Mo₆Ni₂N₉ [#193] was studied in DFT-r2SCAN, where its magnetic moment per atom equals 0.00 μ_B/atom.

Within DFT-r2SCAN, ZrSiO₄ [#13] is found to have a mean atomic volume of 9.6 Å3/atom. In the lab, ZrSiO4 (I41/amd) shows a volume of 10.88 Å³/atom (diffraction).